crystal & space group & case & functional & remark & calculated band gap [eV] & experiment \\
\hline
Zr-Os-Co compound Zr2OsCo3 & R-3m & - & PBE & - & 0.00 & - \\
CsH2PO4 & P21/m & -0.75% biaxial strain in the (001) plane & HSE06@PBE & - & 6.92 & - \\
LuInGa2O6 & P-3m1 & -3% biaxial strain in the (0001) plane & PBE & - & 1.77 & - \\
lanthanum yttrium aluminum oxide (LaYAl2O6) & R32 & - & PBE0+D3(BJ)-ATM & - & 6.93 & - \\
indium aluminum nitride (In2AlN3) & Imm2 & -3.6% uniaxial deformation along [001], cell otherwise fixed & PBEsol & - & 0.71 & - \\
LuTaO4 & P-4m2 & - & PBE & - & 1.98 & - \\
NaScSTe & R3m & R3m atomic arrangement with 33% mixed pairs & r2SCANh & - & 1.42 & - \\
ZrTiO4 & I-4m2 & - & GW (G0W0@PBEsol) & - & 4.04 & ZrTiO4 (alloy, Pbcn): band gap 3.65 eV (diffuse reflectance at room temperature) \\
GeBi4Te7 & P-3m1 & - & rVV10 & - & 0.39 & band gap 0.21 eV (electrical resistivity) \\
4H-carborundum & - & P = 2 GPa & HSE06 & - & 3.20 & SiC (4-layer polytype, P63mc) at ambient pressure: band gap 3.27 eV (optical) \\
ordered Hf0.5Zr0.5O2 & Pmmn & [100], [001] shear strain component = +4.5% & vdW-DF2 & - & 4.24 & - \\
nickel hexathiohypodiphosphate & C2/m & - & PBE+D3(BJ) & not the ground state & 0.00 & optical gap 1.8 eV (roughly, the onset of absorption above weak d–d peaks, between 10 and 400 K, by spectroscopic ellipsometry, on a single crystal) \\